## SnGa<sub>2</sub>Fe in P4/mmm
r2SCAN meta-GGA results
formation enthalpy: 0.00 eV atom⁻¹

## HfMo3O6 in R-3
r2SCAN meta-GGA results
formation enthalpy: -2.30 eV atom⁻¹

## B11 CuTi
r2SCAN meta-GGA results
formation enthalpy: -0.14 eV atom⁻¹
measured: formation enthalpy = -19.2 kJ/mol, or -0.0995 eV/atom (powder, high-temperature calorimetry)

## FeCu<sub>5</sub>O<sub>4</sub> in P-1
HSE06 hybrid DFT results
formation enthalpy: -0.77 eV atom⁻¹

## Nb<sub>2</sub>MgN<sub>4</sub> in I-42d
r2SCAN meta-GGA results
formation enthalpy: -1.12 eV atom⁻¹

## VTaLaBaO<sub>6</sub> in P1
r2SCAN meta-GGA results
formation enthalpy: -3.24 eV atom⁻¹

## Ir<sub>27</sub>Ni<sub>18</sub>PaTh<sub>8</sub> in Amm2
r2SCAN meta-GGA results
formation enthalpy: -0.56 eV atom⁻¹

## Mg<sub>3</sub>Sb<sub>4</sub>S<sub>9</sub> in C2/m
r²SCAN+rVV10 results
formation enthalpy: -0.80 eV atom⁻¹

## Au<sub>2</sub>Se in P4/nmm, spin-paired calculation
r²SCAN+rVV10 results
formation enthalpy: 0.05 eV atom⁻¹

## Mo<sub>2</sub>Ba<sub>3</sub>As<sub>4</sub> in C2/c
r2SCAN meta-GGA results
formation enthalpy: -0.80 eV atom⁻¹

## ZrScN in I-4m2
r2SCAN meta-GGA results
formation enthalpy: -1.38 eV atom⁻¹

## SnSe3 in P21/m
r²SCAN+rVV10 results
formation enthalpy: -0.04 eV atom⁻¹

## indium(III) telluride in P6<sub>1</sub>
r²SCAN+rVV10 results
formation enthalpy: -0.40 eV atom⁻¹
measured: In2Te3 (ZnS type, F-43m): formation enthalpy = -199 kJ/mol (298 K)

## Y4InN5 in I4/m
DFT (PBEsol) results
formation enthalpy: -1.43 eV atom⁻¹

## NiFeB in Fmmm
r2SCAN meta-GGA results
formation enthalpy: -0.21 eV atom⁻¹

## Bi<sub>4</sub>Pd<sub>3</sub>Rh<sub>2</sub> in P2<sub>1</sub>/m
r²SCAN+rVV10 results
formation enthalpy: -0.22 eV atom⁻¹

## gadolinium monoxide in P2<sub>1</sub>/m
r2SCAN meta-GGA results
formation enthalpy: -3.06 eV atom⁻¹

## CdSrCs<sub>2</sub>I<sub>6</sub> in P-3m1
r²SCAN+rVV10 results
formation enthalpy: -1.51 eV atom⁻¹

## La<sub>2</sub>BaO<sub>4</sub> in Fd-3m
r2SCAN meta-GGA results
formation enthalpy: -3.42 eV atom⁻¹

## Ba<sub>2</sub>SiB<sub>2</sub>F<sub>14</sub> in P1
r2SCAN meta-GGA results
formation enthalpy: -3.63 eV atom⁻¹

## Al<sub>2</sub>K<sub>24</sub>Si<sub>2</sub>Sb<sub>6</sub>P<sub>6</sub>Te in P-3
r2SCAN meta-GGA results
formation enthalpy: -0.61 eV atom⁻¹

## TiCF7 in P-1
r²SCAN+U+rVV10 results
formation enthalpy: -2.75 eV atom⁻¹

## zinc orthophosphate in P-1
r2SCAN meta-GGA results
formation enthalpy: -2.12 eV atom⁻¹
measured: Zn3(PO4)2 (phase not stated): formation enthalpy = -2.3116 eV/atom (298 K)

## Mo<sub>2</sub>Nb<sub>2</sub>SrK<sub>3</sub>O<sub>12</sub> in C2/c
r2SCAN meta-GGA results
formation enthalpy: -2.62 eV atom⁻¹

## SnZnO in P1
r²SCAN+rVV10 results
formation enthalpy: -1.06 eV atom⁻¹

## Fe<sub>2</sub>HfMgSi<sub>2</sub>H<sub>2</sub> in P4mm
DFT (PBEsol) results
formation enthalpy: -0.41 eV atom⁻¹

## IrNi<sub>11</sub> in P-3m1
r2SCAN meta-GGA results
formation enthalpy: 0.01 eV atom⁻¹

## Cr<sub>2</sub>ThSi<sub>2</sub> in I4/mmm
r2SCAN meta-GGA results
formation enthalpy: -0.57 eV atom⁻¹

## CuBa<sub>5</sub>C<sub>2</sub>O<sub>2</sub> in C2/m
r2SCAN meta-GGA results
formation enthalpy: -1.10 eV atom⁻¹

## CuFe2S4 in R3m
r2SCAN meta-GGA results
formation enthalpy: -0.44 eV atom⁻¹

## PdSiS3 in Pmma
rev-vdW-DF2 results
formation enthalpy: -0.51 eV atom⁻¹

## KGe<sub>3</sub>N<sub>3</sub> in C2/m
r2SCAN meta-GGA results
formation enthalpy: -0.07 eV atom⁻¹